Simulation summary

When KLiCdO2 (P3m1) is calculated with r²SCAN+D4, the CBM effective mass is 0.34 m0.
We ran PET-OMAD-S (machine-learned potential) on In2Ga5P3As4 (R3m) and found that its elastic stiffness c44 is 29.37 GPa, its isotropic Poisson ratio (VRH) is 0.279, its empirically estimated Vickers hardness is 5.110 GPa, its aggregate compressional wave velocity V_P is 4.709 km s⁻¹, its v_t (polycrystal) is 2.606 km s⁻¹ and its elastic Debye temperature θ_D is 303.5 K.
When Pd7Cu (Fm-3m) is calculated with r²SCAN+rVV10, the atomic volume is 14.3 Å3/atom.
We ran rev-vdW-DF2 on A15 Nb3Si (under biaxial strain of +3% in the (001) plane) and found that its electronic DOS in a window of about ±0.2 eV centered on the Fermi energy is 1.283 states/eV per atom.
We ran r²SCAN+rVV10 on TaNiCo4 (#216) and found that its calculated E_g is 0.00 eV.
When SiSSe (#12) (under biaxial strain of -1.5% in the (001) plane) is calculated with SevenNet-0+D3(BJ) (machine-learned potential), the lowest Γ-point phonon frequency excluding acoustic modes (imaginary reported as negative) is 64.24 cm^-1.
When TiRhCo2 (#139) (at 4.5 GPa) is calculated with TPSS, the calculated E_g is 0.00 eV.
When hexagonal GaP (under biaxial strain of +1.5% in the (10-10) plane) is calculated with PBEsol (remark: doubtful), the ε_∞ (isotropic average) is 10.56 and the long-wavelength refractive index n_∞ averaged over polarisation directions is 3.250. Experimentally, unstrained GaP (F-43m) has a refractive index of 3.31. Experimentally, unstrained GaP (zincblende, F-43m) has an electronic permittivity of 9.04.
We ran r2SCAN on CaAuO2 (#12) and found that its mean bond length between the Ca site and its 6 nearest neighbours is 2.461 Å.
When Ga2Al3As3Sb2 (#44) (under biaxial strain of -1.5% in the (001) plane) is calculated with r2SCAN, the strain energy is 3.875 meV atom⁻¹ and the mean biaxial stress (tension positive) is -1.666 GPa.
We ran optB88-vdW on PbGe2Si5 (#25) and found that its ΔE_f is 0.18 eV per atom.
We ran HSE06 on Au2ZnSnSe3S (Cm) and found that its CBM effective mass is 0.12 m0.
When Ag4SiGeSe5S (#8) is calculated with r2SCAN, the Γ-point frequency of the computational cell's topmost phonon branch is 448.8 cm^-1 and the ΔH_mix relative to Ag4SiGeSe6 (Cm) and Ag4SiGeS6 (Cm) is 12.84 meV atom⁻¹.
When MgCu2In (#123) is calculated with PET-OMat-S (machine-learned potential), the lowest Γ-point phonon frequency excluding acoustic modes (imaginary reported as negative) is 47.39 cm^-1.
We ran PET-OMat-S (machine-learned potential) on Ga2AlPAs2 (#119) (at 1 GPa) and found that its mean κ_lat (T = 300 K) is 34.77 W m⁻¹ K⁻¹, its 300 K lattice thermal conductivity (LTC) transverse to the c axis is 38.92 W m⁻¹ K⁻¹ and its mean κ_lat of the monoisotopic crystal at T = 300 K is 35.49 W m⁻¹ K⁻¹.
We ran r²SCAN+rVV10 on Mg3Rh2Ni (Cmmm) and found that its atomic volume is 14.3 Å3/atom.
We ran PBEsol on Sr5CaGe2O2 (I4/mmm) and found that its shear modulus (VRH average) is 41.95 GPa, its isotropic Young's modulus in the Voigt–Reuss–Hill (VRH) scheme is 99.29 GPa, its Γ-point frequency of the computational cell's topmost phonon branch is 364.3 cm^-1, its isotropic Poisson ratio (VRH) is 0.183, its aggregate compressional wave velocity V_P is 4.906 km s⁻¹ and its v_t (polycrystal) is 3.055 km s⁻¹.
We ran r²SCAN+rVV10+SOC on PbBi2S4 (#166) and found that its atomic volume is 26.0 Å3/atom. In experiments on PbBi2S4 (Pnma), the volume is 25.03 Å³/atom (diffraction).
We ran r2SCAN on Sc2GeSe (#194) (remark: without LO-TO splitting) and found that its highest optical phonon frequency at Γ is 298 cm^-1.
We ran r2SCAN on InAlPSb (#160) (ε_[1-100] = +1.2%, uniaxial) and found that its lowest Γ-point phonon frequency excluding acoustic modes (imaginary reported as negative) is 33.04 cm^-1.
We ran HSE12 on ZrO2 (P42/nmc) (+1% uniaxial strain along [001]) and found that its calculated smallest direct gap is 6.341 eV. Experiment gives ZrO2 (tetragonal, P42/nmc) a smallest direct gap of 5.87 eV (film, nanostructure, 5 nm layers in Al2O3 nanolaminate, Al2O3 absorption subtracted, optical transmission and reflection).
We ran HSE06 on Ta4NbTiC3 (P3m1) and found that its calculated E_g is 0.00 eV.
We ran LDA (VWN) on WFe3Si2 (#123) (ε_[100] = +0.75%, uniaxial) and found that its electronic DOS in a window of about ±0.2 eV centered on the Fermi energy is 0.534 states/eV per atom.
When NaLi2N9 (#12) is calculated with PBEsol, the ε(0) is 8.9.
When ordered MoSi0.5Ge0.5 (#65) is calculated with LDA (VWN), the electronic DOS in a window of about ±0.2 eV centered on the Fermi energy is 0.861 states/eV per atom and the Fermi velocity averaged over the Fermi surface is 5.064 10⁵ m/s.
We ran PBEsol on BaSrPtO3 (#12) (remark: doubtful) and found that its ε_∞ (isotropic average) is 6.343 and its long-wavelength refractive index n_∞ averaged over polarisation directions is 2.518.
When In2Al4AsP3Sb2 (#5) is calculated with TPSS, the directionally averaged hole effective mass (harmonic mean) is 0.317 m0.
When AgY2ScC (#123) is calculated with r2SCAN, the ΔE_f is -0.41 eV per atom.
When NaAlS2 (#119) is calculated with HSE06, the atomic volume is 20.3 Å3/atom.
When SnGe4Si (Imm2) (at 3 GPa) is calculated with r2SCAN, the lowest Γ-point phonon frequency excluding acoustic modes (imaginary reported as negative) is 63.12 cm^-1.
We ran HSE12s+SOC on WPt2In (#123) and found that its lowest Γ-point phonon frequency excluding acoustic modes (imaginary reported as negative) is 78.38 cm^-1.
We ran HSE06+D3(BJ) on Na2PtI6 (#148) (ε_[11-20] = +1.5%, uniaxial) (remark: without LO-TO splitting) and found that its highest optical phonon frequency at Γ is 190 cm^-1.